First-principles data

DFT-HSE06 gives ZrNbMo2SiGe in Pm (1 + 1 superlattice) a ΔHf of -0.61 eV/atom.
DFT-r2SCAN gives cubic TaRuCoAl in F4̄3m a ΔHf of -0.59 eV/atom.
r2SCAN+D4 gives trigonal Na₂Cu₂BrClI₂ in P3m1 (SL with (m, n) = (2, 2)) (remark: doubtful: it includes the strain energy of another functional's geometry) a ΔHf of -1.09 eV/atom.
optPBE-vdW predicts that monoclinic AgAuZnGeTe₄ in P2 (SL with (m, n) = (2, 2)) has a ΔHf of -0.13 eV/atom.
DFT-r2SCAN predicts that rock-salt titanium nitride in Fm3̄m has a ΔHf of -1.98 eV/atom. As measured, it has a formation enthalpy of -338 kJ/mol (cubic, 298 K).
MS-PBEl predicts that orthorhombic Nb₂NiPtGe₂ in Pmc2₁ (SL with (m, n) = (1, 1)) (remark: doubtful: it includes the strain energy of another functional's geometry) has a ΔHf of -0.62 eV/atom.
DFT-r2SCAN predicts that trigonal Sr₃Pb₃N₂Bi₂ in P3̄m1 (SL with (m, n) = (2, 2)) has a ΔHf of -0.46 eV/atom.
PET-OMAD-S (machine-learned potential) gives orthorhombic PdAg₂Au₂ in Pmmm (SL with (m, n) = (1, 1)) a ΔHf of -0.07 eV/atom.
DFT-PBEsol gives monoclinic Cs₂LaScCd₂S₆ in C2/m (SL with (m, n) = (1, 1)) a ΔHf of -1.41 eV/atom.
DFT-PBEsol predicts that SrCaO2 in R-3m (1 + 1 superlattice) has a ΔHf of -2.92 eV/atom.
DFT-PBEsol predicts that SrGeO3 in Pm-3m has a ΔHf of -2.32 eV/atom.
DFT-PBEsol predicts that L10 VPt has a ΔHf of -0.56 eV/atom.
rev-vdW-DF2 gives tetragonal CaMgLa₂Ga₈ in P4̄m2 (SL with (m, n) = (1, 1)) (remark: doubtful: it includes the strain energy of another functional's geometry) a ΔHf of -0.42 eV/atom.
OFR2 predicts that Mo2RhNi in Pmmn (remark: doubtful: it includes the strain energy of another functional's geometry) has a ΔHf of -0.11 eV/atom.
DFT-HSE06 gives trigonal Ir₃PtNi₂ in P3m1 (remark: doubtful: it includes the strain energy of another functional's geometry) a ΔHf of -0.02 eV/atom.
PET-MAD-S 1.6 (machine-learned potential) predicts that orthorhombic AlGaSe₃ in Pmm2 (SL with (m, n) = (2, 2)) has a ΔHf of -0.85 eV/atom.
DFT-PBEsol gives tetragonal Zr₄Ni in I4/m a ΔHf of -0.13 eV/atom.
RPA@r2SCAN predicts that rhombohedral AgCu in R3̄m has a ΔHf of 0.10 eV/atom.
DFT-PBEsol gives Hf4C in Pm-3m a ΔHf of -0.28 eV/atom.
mBEEF gives tetragonal CoSiGe in P4/nbm (SL with (m, n) = (2, 2)) (remark: doubtful: it includes the strain energy of another functional's geometry) a ΔHf of -0.16 eV/atom.
optPBE-vdW predicts that LaCePt8 in P4/mmm (1 + 1 superlattice) has a ΔHf of -0.60 eV/atom.
DFT-HSE06 predicts that alpha′-Ag₃In in Pm3̄m (remark: doubtful: it includes the strain energy of another functional's geometry) has a ΔHf of -0.06 eV/atom.
SevenNet-l3i5 (machine-learned potential) gives hexagonal Co₁₀CuPd in P6̄m2 (SL with (m, n) = (2, 2)) a ΔHf of 0.02 eV/atom.
DFT-HSE06 gives tetragonal Pt₄CoNi in P4/mmm (SL with (m, n) = (1, 1)) (remark: doubtful: it includes the strain energy of another functional's geometry) a ΔHf of -0.34 eV/atom.
DFT (LDA) predicts that tetragonal MoWIrCo in P4/mmm (SL with (m, n) = (2, 2)) (remark: doubtful: it includes the strain energy of another functional's geometry) has a ΔHf of -0.14 eV/atom.
BEEF-vdW predicts that Rb2SrCaP2 in P-4m2 has a ΔHf of -0.77 eV/atom.
AM05 gives orthorhombic BaCoRhAsP in C222 (SL with (m, n) = (1, 1)) (remark: doubtful: it includes the strain energy of another functional's geometry) a ΔHf of -0.81 eV/atom.
OFR2 gives orthorhombic W₂CoIr in Pmma (SL with (m, n) = (1, 1)) (remark: doubtful: it includes the strain energy of another functional's geometry) a ΔHf of -0.08 eV/atom.
DFT-PBEsol gives fluorite-type platinum dialuminide in Fm3̄m a ΔHf of -0.88 eV/atom. Experiment gives PtAl2 (Fm-3m) a formation enthalpy of -252 kJ/mol, or -0.8706 eV/atom (quoted from the de Boer and Pretorius compilations).
SevenNet-0 (machine-learned potential) predicts that MnCrB4 in P6/mmm (2 + 2 superlattice) has a ΔHf of -0.41 eV/atom.
r2SCAN+rVV10 predicts that hexagonal rhenium ditelluride in P6₃/mmc has a ΔHf of 0.16 eV/atom.
N12 predicts that rhombohedral BaSrGaNbO₆ in R3̄m (SL with (m, n) = (2, 2)) has a ΔHf of -2.67 eV/atom.